[LDA] CaC2 [P4_2/mnm, no. 136]: cell volume per atom = 16 Å³/atom [observed: CaC2 (P-1): volume 16.32 Å³/atom (diffraction)]
[OFR2] ordered Zn0.5Cd0.5Br2 [P222_1, no. 17]: m_h* (harmonic average over directions) = 1.102 mₑ
[HSE06] Ti3TaSe6Te2 [P2/m, no. 10], cell parameters taken from Hf3TaSe6Te2: near-Fermi-level density of states (DOS, window half-width ≈ 0.4 eV) = 0.385 states/eV per atom
[optB88-vdW] BaSrPt2As2 [P-3m1, no. 164]: cell volume per atom = 25 Å³/atom
[GGA-PBEsol] TaNbPt2Pd8 [C2/m, no. 12], +1.5% axial strain in the [100] direction (remark: without LO-TO splitting): highest-frequency Γ mode without LO–TO splitting = 216 cm⁻¹
[r²SCAN] Mg2CdO3 [P-3m1], -0.8% biaxial strain in the (10-10) plane: strain energy = 1.562 meV/atom, avg. in-plane stress (+ = tension) = -2.741 GPa
[r²SCAN] Au2ZnGeTe4 [I-42m, no. 121] (remark: without LO-TO splitting): highest-frequency Γ mode without LO–TO splitting = 209 cm⁻¹
[LDA+U] EuMn2P2 [P-3m1, no. 164]: total magnetic moment per atom = 2.0 Bohr magnetons per atom
[r2SCAN+D3(BJ)] BiInSb2Se6 [Cm] (remark: doubtful): m_h* (harmonic average over directions) = 0.399 mₑ
[PET-MAD-S 1.6 (machine-learned potential)] Au2PtZn4 [R-3m, no. 166]: Voigt–Reuss–Hill shear modulus = 21.71 GPa, Hill-averaged Young's modulus = 60.75 GPa, elastic stiffness constant C11 = 136.7 GPa, elastic stiffness constant C12 = 104.5 GPa, elastic stiffness constant C13 = 65.65 GPa, elastic stiffness constant C33 = 160.3 GPa
[r²SCAN] Be3Zn3SeTe5 [P3m1, no. 156]: calculated lowest direct band-gap energy E_dir = 1.476 eV
[GGA-PBEsol] Mg4S2SeTe [R3m, no. 160]: m_h* (harmonic average over directions) = 0.455 mₑ, Voigt–Reuss–Hill shear modulus = 14.89 GPa, Hill-averaged Young's modulus = 40.47 GPa, elastic stiffness constant C11 = 73.42 GPa, elastic stiffness constant C12 = 36.81 GPa
[r2SCAN+SOC] BaPt2In2 [I4/mmm, no. 139], at p = 3 GPa: near-Fermi-level density of states (DOS, window half-width ≈ 0.2 eV) = 0.556 states/eV per atom
[r²SCAN] Ta2NbN3 [P-62c, no. 190]: E_form = -1.3 eV per atom
[HSEsol+SOC] Ag2HgSiSeTe3 [Cm, no. 8]: calculated bandgap energy = 0.6 eV
[GGA-PBEsol] Al2In2GaN5 [R-3m, no. 166]: elastic stiffness constant C13 = 91.68 GPa, elastic stiffness constant C33 = 481.2 GPa, elastic stiffness constant C44 = 119.2 GPa, Poisson's ratio (Voigt–Reuss–Hill average) = 0.246, polycrystalline longitudinal sound velocity = 7.553 km/s, transverse sound velocity v_t of the polycrystalline aggregate = 4.381 km/s